Calculated properties

## CaGdAgF6 (calcium gadolinium silver fluoride) (space group P-6, no. 174)
r2SCAN results
formation energy: -3.64 eV/atom

## Sc-Ir-Pt-Ga compound Sc2IrPt3Ga2 (space group Pn-3m, no. 224)
PBE results
density: 12.90 g/cm³
energy above competing phases: 60 meV/atom
cohesive energy: 5.55 eV/atom
states at Fermi level: 0.63 per eV per atom

## RbZn2AlAs3 (space group P42/mmc)
r2SCAN+rVV10 results
volume: 24.0 Å³/atom

## Cs7Rb(PF6)8 (space group R-3)
r2SCAN0 results
formation energy: -3.14 eV/atom

## KNiCl3 (potassium nickel chloride) (space group I4/mcm, no. 140)
r2SCAN+U+rVV10 results
formation energy: -1.50 eV/atom

## YCo3Si (yttrium cobalt silicide) (space group P4mm, no. 99)
r2SCAN results
formation energy: -0.32 eV/atom

## Ni3Si(BO3)2(CO3)2 (space group R-3, no. 148)
r2SCAN results
volume: 8.5 Å³/atom

## LaRhSb (lanthanum rhodium antimonide) (space group Pnma, no. 62)
PBE results
density: 8.50 g/cm³
energy above competing phases: -45 meV/atom
cohesive energy: 5.20 eV/atom
states at Fermi level: 0.84 per eV per atom

## beta-V2O(PO4) (space group I41/amd, no. 141)
r2SCAN+U results
density: 3.91 g/cm³
energy above competing phases: -37 meV/atom

## LaYGe3 (space group Cmcm)
r2SCAN results
magnetic moment: 0.00 μB/atom

## CdSeO4·H2O (space group P21/c)
r2SCAN results
volume: 11.6 Å³/atom
measured: volume 11.59 Å³/atom (diffraction)

## Rb3Hg4F12 (space group Im-3m)
r2SCAN results
volume: 18.8 Å³/atom

## Y-Mg-Ag compound YMgAg2 (space group Fm-3m, no. 225), spin-paired calculation
r2SCAN results
shear modulus: 16.3 GPa
Young's modulus: 45.3 GPa

## quartz (SiO2) (space group P3121, no. 152)
r2SCAN results
magnetic moment: 0.00 μB/atom

## palmierite-type Ba3V2O8
r2SCAN results
formation energy: -3.15 eV/atom

## YPtAs (yttrium platinum arsenide) (space group P63/mmc, no. 194)
r2SCAN results
shear modulus: 49 GPa
Young's modulus: 130 GPa

## KBa2Nb3O10 (potassium barium niobium oxide) (space group Amm2, no. 38)
r2SCAN results
magnetic moment: 0.00 μB/atom

## Mn2F5 (manganese fluoride) (space group C2/c, no. 15)
PBE+U results
density: 2.74 g/cm³
measured: Mn2F5 (phase not stated): density 3.86 g/cm³ (powder, directly measured, not X-ray)

## Rb2MgVCl6 (rubidium magnesium vanadium chloride) (space group Pmma, no. 51)
r2SCAN results
formation energy: -2.11 eV/atom

## Na2SrV3O9 (sodium strontium vanadium oxide) (space group P21/c, no. 14)
r2SCAN+U results
formation energy: -2.60 eV/atom

## K3Na(SO4)2 (space group P-3m1, no. 164)
PBE results
volume: 15.4 Å³/atom
measured: volume 14.59 Å³/atom (diffraction)

## magnesite (MgCO3) (space group R-3c)
r2SCAN results
formation energy: -2.21 eV/atom
measured: formation enthalpy -2.272 eV/atom (298 K)

## Zr5Sn3Sb (zirconium tin antimonide) (space group P63/mcm, no. 193)
r2SCAN results
magnetic moment: 0.00 μB/atom

## KNiO2 (potassium nickel oxide) (space group C2/m, no. 12)
PBEsol+DMFT at 600 K results
magnetic ions' share of the states at the poorer edge of that gap: 55 %